{"compound": "MnAuSb", "space_group": "P4/nmm", "method": "r2SCAN+rVV10", "remark": "not the ground state", "net magnetic moment [μB/atom]": 1.48}
{"compound": "ordered Ga₀.₅Al₀.₅Sb", "space_group": "P3m1", "method": "rSCAN", "remark": "doubtful: it includes the strain energy of another functional's geometry", "energy relative to the Cm structure [meV/atom]": 1.16}
{"compound": "rock-salt LiH", "system": "+1.6% uniaxial strain along [111]", "method": "DFT (PBEsol)", "lowest optical phonon at the zone centre (negative if imaginary) [cm⁻¹]": 612.8, "mean electronic relative permittivity": 4.686, "long-wavelength refractive index (mean over directions)": 2.165, "birefringence (extraordinary less ordinary index)": 0.000, "measured": "unstrained LiH (Fm-3m): electronic permittivity 3.6 (table mostly at 300 K), refractive index 1.9 (prism indices at 436-589 nm extrapolated to infinite wavelength)"}
{"compound": "CuPt-ordered Ga₀.₅Al₀.₅As", "system": "+0.75% uniaxial strain along [0001]", "method": "DFT (PBEsol)", "theoretical band gap [eV]": 0.79}
{"compound": "Cs₃ScBr₆", "space_group": "Fm3̄m", "method": "MS2", "remark": "doubtful", "hole mass (harmonic mean over directions) [m_e]": 2.700}
{"compound": "ordered CuIn₀.₅Ga₀.₅O₂", "space_group": "P3̄m1", "system": "on the lattice of Cu2InAlO4", "method": "MACE-MPA-0 (machine-learned potential)", "elastic constant C44 [GPa]": 16.50, "Poisson's ratio (Hill average)": 0.383, "longitudinal speed of sound in a polycrystal [km/s]": 5.557, "transverse speed of sound in a polycrystal [km/s]": 2.418, "elastic Debye temperature [K]": 352.6}
{"compound": "MoSSe", "system": "two-dimensional crystal", "method": "DFT (PBE)", "remark": "doubtful", "ionization energy [eV]": 6.00}
{"compound": "Pb₂ZrSnO₆", "space_group": "Amm2", "system": "+1% biaxial strain in the (001) plane", "method": "DFT (PBEsol)", "longest distance from Sn to its first shell of neighbours [Å]": 2.100, "strain normal to the (001) plane [%]": -0.798}
{"compound": "AgAuCl2", "space_group": "R-3m", "method": "PET-OMat-S (machine-learned potential)", "remark": "doubtful: it relaxed to a cell whose proportions differ from the given one's by over 8%", "formation energy [eV/atom]": -0.24}
{"compound": "Cd5ZnP2BiAs", "space_group": "Amm2", "method": "DFT (PBEsol)", "density of states within about 0.2 eV of the Fermi level [states/eV per atom]": 0.101}
{"compound": "PbHfO₂", "space_group": "R3m", "method": "r2SCAN meta-GGA", "density of states within about 0.2 eV of the Fermi level [states/eV per atom]": 0.336, "mean Fermi velocity [10⁵ m/s]": 5.965}
{"compound": "ordered Sc₀.₈In₀.₂N", "space_group": "I4/m", "system": "-2.4% biaxial strain in the (100) plane", "method": "DFT (PBE)", "lattice constant c [Å]": 4.440, "density [g/cm³]": 5.280, "mean distance to the nearest neighbour [Å]": 2.194, "shortest distance from Sc to its first shell of neighbours [Å]": 2.163, "longest distance from Sc to its first shell of neighbours [Å]": 2.341, "strain normal to the (100) plane [%]": 1.676}
{"compound": "CoCuAl3", "space_group": "I4mm", "method": "DFT (PBEsol)", "lattice constant a [Å]": 2.839, "lattice constant c [Å]": 16.02, "density [g/cm³]": 5.231, "mean distance to the nearest neighbour [Å]": 2.492, "shortest distance from Co to its first shell of neighbours [Å]": 2.442, "longest distance from Co to its first shell of neighbours [Å]": 2.451}
{"compound": "Hf₃C₂", "space_group": "P6₃/mmc", "method": "SCAN", "remark": "doubtful: it includes the strain energy of another functional's geometry", "formation energy [eV/atom]": -0.84}
{"compound": "zeta-Ta₄C₃", "method": "DFT (PBE)", "density of states within about 0.2 eV of the Fermi level [states/eV per atom]": 0.286}
{"compound": "K₃Mo₂O₇I", "space_group": "P6₃/mmc", "system": "on the lattice of K3Mo2O7Br", "method": "DFT (PBEsol)", "lowest optical phonon at the zone centre (negative if imaginary) [cm⁻¹]": 26.09, "mean electronic relative permittivity": 3.251, "long-wavelength refractive index (mean over directions)": 1.803, "birefringence (extraordinary less ordinary index)": 0.012}
{"compound": "HfMnPb2Si2", "space_group": "C2/m", "method": "optB88-vdW", "theoretical band gap [eV]": 0.00}
{"compound": "Sr₂CaTi₃O₉", "space_group": "Cmmm", "system": "+1% uniaxial strain along [010]", "method": "MACE-MPA-0 (machine-learned potential)", "energy relative to the unstrained cell [meV/atom]": 0.978, "uniaxial stress, positive in tension [GPa]": 2.586}
{"compound": "In2O", "space_group": "Pn-3m", "method": "DFT (PBEsol)", "lowest optical phonon at the zone centre (negative if imaginary) [cm⁻¹]": -86.79}
{"compound": "ordered Ba₀.₅Sr₀.₅Au₅", "space_group": "P6/mmm", "system": "+1.6% uniaxial strain along [0001]", "method": "DFT (PBEsol)", "remark": "doubtful: the k-mesh, or the interpolation on it, may be too coarse", "energy relative to the unstrained cell [meV/atom]": 2.103, "uniaxial stress, positive in tension [GPa]": 2.139}
{"compound": "Ga₄Al₂P₅Sb", "space_group": "Cm", "system": "+1.6% biaxial strain in the (010) plane", "method": "DFT (PBEsol)", "longest distance from P to its first shell of neighbours [Å]": 2.449, "strain normal to the (010) plane [%]": -0.850}
{"compound": "ordered CdS₀.₆Se₀.₄", "space_group": "Cm", "system": "+1.5% biaxial strain in the (001) plane", "method": "r2SCAN meta-GGA", "hole mass (harmonic mean over directions) [m_e]": 0.302}
{"compound": "CsNiCrF₆", "space_group": "Imma", "method": "r2SCAN meta-GGA", "largest spin moment on one atom [μB]": 2.860}
{"compound": "ordered Sn₀.₇₅Ge₀.₂₅O", "space_group": "Cm", "method": "HSE06@PBE", "theoretical smallest direct gap [eV]": 2.573}
{"compound": "CoCu", "space_group": "P6̄m2", "method": "DFT (PBEsol)", "density of states within about 0.2 eV of the Fermi level [states/eV per atom]": 1.036, "mean Fermi velocity [10⁵ m/s]": 3.173, "spin polarisation near the Fermi level [%]": -67.01, "largest spin moment on one atom [μB]": 1.694}
{"compound": "ordered FeSn₀.₅Si₀.₅", "space_group": "P6̄m2", "method": "MACE-MPA-0 (machine-learned potential)", "shear modulus (Hill average) [GPa]": 66.99, "Young's modulus (Hill average) [GPa]": 170.8, "elastic constant C11 [GPa]": 240.3, "elastic constant C12 [GPa]": 102.8, "elastic constant C13 [GPa]": 74.40, "elastic constant C33 [GPa]": 176.0}
{"compound": "R-Nb₂O₅", "space_group": "C2/m", "system": "-1% biaxial strain in the (001) plane", "method": "DFT (PBE)", "remark": "doubtful: the pseudopotential, basis or grid may have caused an error", "volume [Å³/atom]": 14.1, "measured": "unstrained Nb2O5 (C2/m): volume 14.64 Å³/atom (diffraction)"}
{"compound": "LiBH₈O₇", "space_group": "P1̄", "method": "MACE-MPA-0+D3(BJ) (machine-learned potential)", "bulk modulus [GPa]": 34}
{"compound": "HfNbRu₂Mo₄", "space_group": "P4/mmm", "method": "rSCAN", "density of states within about 0.2 eV of the Fermi level [states/eV per atom]": 1.029}
{"compound": "VWTe₄", "system": "two-dimensional crystal, on the lattice of TaWTe4", "method": "WC", "work function [eV]": 5.00}
{"compound": "bcc Cr", "method": "DFT-LDA", "density of states within about 0.2 eV of the Fermi level [states/eV per atom]": 0.697, "mean Fermi velocity [10⁵ m/s]": 5.420}
{"compound": "Pd2Ag7Cu3Sn4", "space_group": "Pm", "system": "-2.4% uniaxial strain along [001]", "method": "DFT (PBEsol)", "volume [Å³/atom]": 16.6}